Computed values

At the HSE06 level, wurtzite indium arsenide (+0.8% axial strain in the [0001] direction) shows a volume of 28.5 Å³ per atom. As measured, unstrained InAs (F-43m) has a volume of 27.79 Å³/atom (diffraction).
At the PET-OMAD-S (machine-learned potential) level, cubic IrGa$_2$ in Fm-3m, cubic shows a volume of 17.0 Å³ per atom. In experiments on IrGa2 (Cmcm), the volume is 15.32 Å³/atom (diffraction).
At the r2SCAN level, orthorhombic HfV$_3$N$_2$ in Amm2, orthorhombic shows a volume of 11.7 Å³ per atom.
At the r2SCAN level, orthorhombic ordered TiSi$_{0.5}$Ge$_{1.5}$ in Amm2, orthorhombic shows a volume of 15.6 Å³ per atom.
According to AM05, trigonal MgHgZnSe$_3$ in P3m1, trigonal (biaxially strained by -2% in the (11-20) plane) has a volume of 25.5 Å³ per atom.
At the MS-PBEl level, tetragonal Y$_2$OsAgC in P4/mmm, tetragonal shows a volume of 19.4 Å³ per atom.
According to PET-OMat-S (machine-learned potential), orthorhombic MnFe$_3$Co$_2$Ni$_2$ in C222, orthorhombic has a volume of 11.2 Å³ per atom.
According to r2SCAN, hcp gold has a volume of 17.6 Å³ per atom. Experimentally, it has a volume of 17.77 Å³/atom (diffraction).
At the PBEsol level, Cs3WO3F3 in R3 shows a volume of 21.2 Å³ per atom.
At the SCAN level, GaAl5PAs5 in P3m1 (-2.4% biaxial strain in the (0001) plane) shows a volume of 21.6 Å³ per atom.
According to r2SCAN, magnesium metasilicate post-perovskite in Cmcm, orthorhombic (+2% axial strain in the [010] direction) has a volume of 8.3 Å³ per atom. Measurements on unstrained MgSiO3 (Pbca) find a volume of 10.41 Å³/atom (diffraction).
According to vdW-DF3-opt2, cubic HfTaF$_6$ in Fm-3m, cubic (remark: doubtful: a missing or small moment may come from starting with too little spin, or none) has a volume of 17.6 Å³ per atom.
According to BEEF-vdW, trigonal NaRbZnS$_2$ in P3m1, trigonal has a volume of 27.4 Å³ per atom.
According to LDA, orthorhombic mercury selenide in Pnma, orthorhombic (biaxially strained by -2.25% in the (100) plane) has a volume of 24.5 Å³ per atom. Experiment gives unstrained HgSe (F-43m) a volume of 27.98 Å³/atom (diffraction).
At the LDA level, cubic tungsten mononitride in Pm-3m, cubic shows a volume of 11.3 Å³ per atom. As measured, WN (P-6m2) has a volume of 10.23 Å³/atom (diffraction).
At the WC level, tetragonal Rh$_2$CuAl in P4/mmm, tetragonal shows a volume of 13.0 Å³ per atom.